DFT results

crystal; symmetry; case; functional; bulk elastic modulus [GPa]; measured
LuAsO4; I41/amd; -; DFT-PBEsol; 147; -
rock-salt potassium bromide; Fm-3m; -; DFT-PBE; 14; bulk modulus 15.02 GPa (cubic)
cubic barium chloride; -; -; PET-OMAD-S+D3(BJ) (machine-learned potential); 36; BaCl2 (Pnma): bulk modulus 47.2 GPa
cubic indium(III) arsenide; F-43m; under an applied pressure of 3 GPa; PET-OMAD-S (machine-learned potential); 67; InAs (F-43m) at ambient pressure: bulk modulus 57.9 GPa (from measured elastic constants)
cubic antiperovskite La3AlN; -; -; DFT-PBEsol; 71; -
Cd3Pb intermetallic; Pm-3m; -; DFT-PBEsol; 53; -
InBNSb; R3m; -; DFT-PBEsol; 96; -
NaCl-type potassium iodide; -; under an applied pressure of 3 GPa; PET-OMAD-S (machine-learned potential); 27; KI (Fm-3m) at ambient pressure: bulk modulus 11.6 GPa (275 K, isothermal)
AgCuAl3; P3m1; -; DFT-PBEsol; 101; -
ordered Cd0.5Zn0.5S0.5Se0.5; P3m1; -; DFT (LDA); 67; -
rock-salt potassium hydride; -; -; DFT-PBEsol; 15; bulk modulus 15.6 GPa (powder, high-pressure X-ray diffraction)
BaZn intermetallic; R-3m; -; PET-OMAD-S (machine-learned potential); 23; -